DFT results

Crystal & Symmetry & Case & measured & Functional & Remark & Mean atomic volume [A^3/atom] \\
\hline
tetragonal ZnF$_2$ & - & -3% uniaxial strain along [001] & unstrained ZnF2 (P42/mnm): volume = 11.55 Å³/atom (diffraction) & DFT-LDA & - & 11 \\
InGaO$_3$ & Cm, #8 & +1.5% uniaxial strain along [010] & unstrained InGaO3 (P63/mmc): volume = 11.42 Å³/atom (diffraction) & DFT (PBEsol) & - & 12 \\
Cs$_2$PdF$_6$ & Fm-3m, #225 & - & volume = 20.25 Å³/atom (diffraction) & DFT (PBEsol) & - & 20 \\
MnCoPtNi & Pmm2, #25 & +1% biaxial strain in the (100) plane & - & SevenNet-0 (machine-learned potential) & - & 12 \\
CuPt-ordered In$_2$PAs & R3m, #160 & -2% biaxial strain in the (0001) plane & - & DFT (PBEsol) & - & 26 \\
ScFeRh & Imma, #74 & +3% biaxial strain in the (001) plane & - & DFT (PBE) & - & 16 \\
In$_3$GaAs$_4$ & R3m, #160 & - & - & DFT (PBEsol) & - & 27 \\
Ga$_5$AlP$_4$As$_2$ & P3m1, #156 & -0.8% uniaxial strain along [11-20] & - & DFT (PBEsol) & - & 22 \\
Mg14AlSb & P-6m2 & -2.4% biaxial strain in the (10-10) plane & - & BLYP & - & 23 \\
Ag8SeS3 & Pm-3m & - & - & DFT (PBE) & - & 21 \\
C15 ZrFe$_2$ & Fd-3m, #227 & -0.75% uniaxial strain along [110] & unstrained ZrFe2 (Fd-3m): volume = 14.83 Å³/atom (diffraction) & MACE-MPA-0 (machine-learned potential) & - & 15 \\
PtPdSi$_2$ & Pmn2$_1$, #31 & - & - & PET-OMat-S (machine-learned potential) & - & 15 \\
sidorenkite (Na$_3$MnCPO$_7$) & - & +2% uniaxial strain along [001] & unstrained Na3MnCPO7 (P21/m): volume = 12.01 Å³/atom (300 K, diffraction) & DFT (PBEsol) & - & 12 \\
Cd$_5$S$_2$Se$_2$Te & I-4m2, #119 & -4.5% uniaxial strain along [001] & - & r2SCAN meta-GGA & - & 28 \\
ZrSe$_2$ & Pca2$_1$, #29 & - & - & r2SCAN+D3(BJ) & - & 23 \\
SiC$_2$ & P-3m1, #164 & -0.5% biaxial strain in the (0001) plane & - & optB86b-vdW & - & 9 \\
beta-Si$_3$N$_4$ & P6$_3$/m, #176 & +1.5% uniaxial strain along [11-20] & unstrained Si3N4 (P63/m): volume = 10.39 Å³/atom (200 K, diffraction) & MACE-MPA-0+D3(BJ) (machine-learned potential) & - & 10 \\
Ru & - & +0.75% biaxial strain in the (10-10) plane & unstrained Ru (P63/mmc): volume = 13.57 Å³/atom (diffraction) & EAM (force field) & - & 14 \\
HfTiSi$_2$ & Cmmm, #65 & - & - & DFT-LDA & - & 15 \\
Sn$_2$GeSi$_5$ & R3m, #160 & +1% biaxial strain in the (100) plane & - & DFT (PBE) & - & 25 \\
Nb$_3$MoO$_8$ & Cmmm, #65 & -3% biaxial strain in the (100) plane & - & DFT (PBEsol) & doubtful: it relaxed to a cell whose proportions differ from the given one's by over 8% & 11 \\
InN & - & +2% biaxial strain in the (10-10) plane & unstrained InN (P63mc): volume = 15.39 Å³/atom (diffraction) & PBE+D3 & - & 16 \\
Sr$_2$HfZrO$_6$ & P4/mmm, #123 & at 10 GPa & - & SevenNet-l3i5 (machine-learned potential) & - & 14 \\
Cd$_8$S$_7$Se & P3m1, #156 & - & - & DFT (PBEsol) & - & 25 \\
HfCoNi$_2$Si$_4$ & Pm, #6 & - & - & PET-OMat-S (machine-learned potential) & - & 13 \\
AlVO4 & I-4m2 & - & - & DFT (PBE) & - & 10 \\
RuNiGe$_2$ & P2$_1$/m, #11 & - & - & DFT (PBEsol) & - & 14 \\
NbCrGe & P-62m, #189 & +1.5% uniaxial strain along [0001] & - & PET-MAD-S 1.6 (machine-learned potential) & - & 15 \\
33R-SiC & - & -3% uniaxial strain along [11-20] & unstrained SiC (P3m1): volume = 10.33 Å³/atom (diffraction) & DFT (PBEsol) & - & 10 \\
HfZrN & Cmmm & at 16 GPa & - & DFT (PBEsol) & - & 14 \\
SiGe & R-3m, #166 & - & - & GFN1-xTB (tight binding) & - & 23 \\
HfZrTi$_2$O$_8$ & Cm, #8 & -3% uniaxial strain along [010] & - & DFT (PBEsol) & - & 13 \\